First-principles data

Fe₂RuSn₃ [Imma] by PBEsol => E_form -0.08 eV/atom
Hf₂Sn [I4/mcm] by PET-OMAD-S (machine-learned potential) => E_form -0.37 eV/atom
CeGaO₃ [Pnma] by PBEsol => E_form -2.62 eV/atom
Hf₂Zr₂Ta₃NbSn₄ [C2] by PBEsol => E_form -0.36 eV/atom
CuAg3Cd2Ge2S2Te6 [P1] by HSE06 => E_form -0.30 eV/atom
Hf₂Zr₃TiIn₂ [Fmmm] by PBEsol => E_form -0.23 eV/atom
Mo3Te2Se4 [Cm] by PET-MAD-S 1.6 (machine-learned potential) (remark: doubtful: it includes the strain energy of another functional's geometry) => E_form -0.58 eV/atom
Pb5SSe4 [Immm] by r²SCAN => E_form -0.68 eV/atom
BaTiAsPO₈ [P3] by LDA => E_form -2.70 eV/atom
BaIn₃Bi₂ [C2/m] by r2SCAN+SOC => E_form -0.38 eV/atom
HfNbCoSi₂ [C2/m] by r2SCAN+rVV10 (remark: doubtful: it includes the strain energy of another functional's geometry) => E_form -0.77 eV/atom
Pd₂InGa [P4/mmm] by PET-MAD-S 1.6 (machine-learned potential) => E_form -0.57 eV/atom
KInS [Cmcm] by r2SCAN+rVV10 => E_form -0.99 eV/atom
PtPdTeSe₃ [Pc] by PBEsol => E_form -0.26 eV/atom
SrMg₂As₂ [P3̄m1] by rSCAN (remark: doubtful: it includes the strain energy of another functional's geometry) => E_form -1.16 eV/atom
IrRu₃Pt₂Ni₂Si₈ [Cm] by N12 => E_form -0.73 eV/atom
MoRu4Al3 [I4/mmm] by PBEsol => E_form -0.54 eV/atom
Mg₂Cu₄SiGeS₆Se₂ [Cm] by r²SCAN => E_form -0.75 eV/atom
TaWC [P3̄m1] by r²SCAN => E_form -0.36 eV/atom
BeAg2SnTe3S [P1] by PBEsol => E_form -0.21 eV/atom
Hf₃Rh₂Co [P4/mmm] by PET-OMat-S (machine-learned potential) => E_form -0.70 eV/atom
SnGeTe₃ [P3̄1m], atomically thin sheet, 1 layer by BEEF-vdW => E_form -0.08 eV/atom
Pd2Sn2Te5Se3 [P1] by HSE06 (remark: doubtful: it includes the strain energy of another functional's geometry) => E_form -0.18 eV/atom
BaFeRhAs₂ [I4̄m2] by r2SCAN+rVV10 => E_form -0.70 eV/atom
PtPd₈Sn₂ [Immm] by r2SCAN+SOC (remark: doubtful: it includes the strain energy of another functional's geometry) => E_form -0.34 eV/atom
Pd5SnSe2 [I4/mmm], sheet, 1 layer by HSE06+D3(BJ) (remark: doubtful: it includes the strain energy of another functional's geometry) => E_form -0.39 eV/atom
Hf₂Pd₂Au [Cmcm] by OFR2 (remark: doubtful: it includes the strain energy of another functional's geometry) => E_form -0.72 eV/atom
In₃Al₂PAs₄ [Imm2] by r2SCAN+D3(BJ) => E_form -0.46 eV/atom
ScZr₂Fe [Pnma] by r2SCAN+rVV10 => E_form 0.05 eV/atom
Ba₃Sr₂Ca [Cmmm] by PBEsol => E_form 0.02 eV/atom
Fe₅Co₄Pd [P4/m] by r²SCAN => E_form -0.16 eV/atom
Ta₅Ga₃ [I4/mcm] by PET-OMat-S (machine-learned potential) => E_form -0.25 eV/atom; vs experimental value: formation enthalpy -226.4 kJ/mol (powder, direct synthesis calorimetry at 1373 K)